[DFT-PBE] ZrAl2Sn [#25]: volume = 20.2 Å³/atom
[rev-vdW-DF2] α-SnSe [Pnma], -0.8% biaxial strain in the (100) plane: volume = 27.0 Å³/atom; vs experiment: unstrained SnSe (Fm-3m): volume 27.27 Å³/atom (diffraction)
[DFT-PBE] Ni4GeSi3 [R3], +1.2% uniaxial strain along [1-100]: volume = 12.1 Å³/atom
[DFT-r2SCAN] Fe3Co2Ni [P4/mmm]: volume = 11.4 Å³/atom
[DFT (LDA)] MnZn3 [Pm-3m] (remark: not the ground state): volume = 12.6 Å³/atom; vs experiment: volume 14.38 Å³/atom (diffraction)
[DFT-PBEsol] CuAl3 [#187]: volume = 14.8 Å³/atom
[Tersoff (force field)] ordered Ge0.75Si0.25 [#166], biaxial ε∥ = +0.5%, (0001) plane: volume = 22.1 Å³/atom
[DFT-PBE] FeSi2 (iron disilicide) [#123], [100] axis strained uniaxially by +0.75%: volume = 12.7 Å³/atom; vs experiment: unstrained FeSi2 (P4/mmm): volume 12.88 Å³/atom (diffraction)
[PET-OMat-S+D3(BJ) (machine-learned potential)] ordered GaTe0.5Se0.5 [#187], biaxial ε∥ = -2%, (0001) plane: volume = 26.4 Å³/atom
[DFT-PBEsol] YCo5 [P6/mmm], -0.75% uniaxial strain along [0001]: volume = 13.1 Å³/atom; vs experiment: unstrained YCo5 (P6/mmm): volume 14.06 Å³/atom (diffraction)
[DFT-r2SCAN] Pt2CuAl5 [#6], biaxial ε∥ = +1.5%, (010) plane: volume = 14.6 Å³/atom
[DFT-PBE] Zr4C3N [#166], biaxial ε∥ = -0.8%, (10-10) plane: volume = 12.7 Å³/atom
[MACE-MPA-0 (machine-learned potential)] CaAlGe [#187]: volume = 22.9 Å³/atom
[DFT-PBE] FeCoB2 [#31]: volume = 7.9 Å³/atom
[DFT-PBEsol] ordered In0.25Al0.75N [#12]: volume = 11.1 Å³/atom
[DFT-PBE] Fe (iron) [#225], biaxial ε∥ = -0.8%, (001) plane (remark: doubtful): volume = 10.3 Å³/atom; vs experiment: unstrained Fe (Im-3m): volume 11.78 Å³/atom (298 K, diffraction)